Simulation summary

[HSE06+D3] Bi2Te2S [R-3m]: calculated Eg (direct) = 0.44 eV, calculated band gap with SOC = 0.42 eV, theoretical density = 7.94 g cm⁻³, energy relative to competing phases = -6 meV/atom [experiment: band gap = 0.22 eV (polycrystal, from the Seebeck coefficient against temperature), density = 7.3 g/cm³ (tetradymite, natural mineral)]
[HSE06] PbFCl-type BaHCl: calculated Eg (direct) = 4.52 eV, calculated band gap with SOC = 4.51 eV
[HSE06] orthorhombic NaTaO3 [Pnma]: calculated Eg (direct) = 4.21 eV, calculated band gap with SOC = 4.11 eV [experiment: band gap = 4.0 eV (orthorhombic perovskite), band gap = 4.1 eV (orthorhombic, direct)]
[HSE06] Pb₄SeCl₆ [Cm]: calculated Eg (direct) = 2.88 eV
[HSE06] K2NiF4-type Rb₂MgF₄: calculated Eg (direct) = 8.88 eV
[HSE06] Al₅C₃N [P6₃mc]: calculated Eg (direct) = 2.45 eV, theoretical density = 3.03 g cm⁻³, energy relative to competing phases = 54 meV/atom [experiment: density = 3.039 g/cm³ (X-ray density, X-ray diffraction)]
[HSE06] BaCuBr₃ [P2₁/c]: calculated Eg (direct) = 4.13 eV
[HSE06] In₂SnSe₄ [Cc]: calculated Eg (direct) = 1.95 eV, calculated band gap with SOC = 1.84 eV
[HSE06] Ag₂ZrTe₃ [C2/m]: calculated Eg (direct) = 1.10 eV, calculated band gap with SOC = 0.79 eV
[HSE06] Sr2ZnN2 [I4/mmm]: calculated Eg (direct) = 1.67 eV, calculated band gap with SOC = 1.63 eV, theoretical density = 4.69 g cm⁻³, energy relative to competing phases = -112 meV/atom
[HSE06] BaBe2N2 [I4/mcm]: calculated Eg (direct) = 2.39 eV
[r2SCAN+rVV10] α-quartz GeO₂ [P3₁21], treated as non-magnetic: calculated Eg (direct) = 4.24 eV [experiment: GeO2 (hexagonal, quartz type, P3121): band gap = 6.6 eV]
[r²SCAN] MgZn2S3 [Cc]: calculated Eg (direct) = 3.12 eV
[HSE06] La₁₀Bi₈O₂₇ [P1]: calculated Eg (direct) = 2.22 eV, calculated band gap with SOC = 2.10 eV
[HSE06] PbNb₂O₆ [C2/m]: calculated Eg (direct) = 4.03 eV, calculated band gap with SOC = 3.60 eV
[HSE06] double perovskite Sr₂AlSbO₆: calculated Eg (direct) = 4.13 eV, calculated band gap with SOC = 4.13 eV
[HSE06] Hg₂CdSeS₂ [Cmc2₁]: calculated Eg (direct) = 0.80 eV, calculated band gap with SOC = 0.76 eV
[HSE06] Na₂Sn(OH)₆ [P3̄]: calculated Eg (direct) = 5.93 eV
[HSE06] Sc2InSe4 [C2/m]: calculated Eg (direct) = 2.16 eV, calculated band gap with SOC = 1.93 eV
[HSE06] Cu₂B₂Te₃Se [C2]: calculated Eg (direct) = 1.84 eV, calculated band gap with SOC = 1.72 eV
[HSE06] Ca2AlNbO6 [P21/c]: calculated Eg (direct) = 5.17 eV
[HSE06] CuMgInTe₃ [C222₁]: calculated Eg (direct) = 1.49 eV, calculated band gap with SOC = 1.25 eV
[HSE06] SnW₂O₈ [P2/c]: calculated Eg (direct) = 4.43 eV, calculated band gap with SOC = 4.34 eV, theoretical density = 7.53 g cm⁻³, energy relative to competing phases = 81 meV/atom
[HSE06] Mg₄HgSe₅ [P3m1]: calculated Eg (direct) = 1.52 eV
[HSE06] Y₂Ti₃O₈Cl₂ [Pbcn]: calculated Eg (direct) = 4.49 eV, calculated band gap with SOC = 4.47 eV
[HSE06+D3] Hg₃ZnTe₄ [I4̄2m]: calculated Eg (direct) = 0.59 eV, calculated band gap with SOC = 0.29 eV, theoretical density = 7.69 g cm⁻³, energy relative to competing phases = 3 meV/atom
[r²SCAN] CaGe₇P₁₀ [P1]: calculated Eg (direct) = 1.21 eV
[HSE06] Ba3FeTa2O9 [P-3m1]: calculated Eg (direct) = 2.51 eV
[HSE06] AgZn₂InS₄ [I4̄2m]: calculated Eg (direct) = 2.18 eV
[HSE06] HfGa₈C₇ [R3̄m]: calculated Eg (direct) = 1.92 eV, calculated band gap with SOC = 0.55 eV, theoretical density = 6.93 g cm⁻³, energy relative to competing phases = 419 meV/atom
[HSE06] Cu₂GeO₃ [Cc]: calculated Eg (direct) = 1.70 eV, calculated band gap with SOC = 1.54 eV
[HSE06] orthopyroxene MgGeO₃: calculated Eg (direct) = 4.99 eV, calculated band gap with SOC = 4.99 eV [experiment: optical gap = 5.68 eV (polycrystal, 295 K, diffuse reflectance)]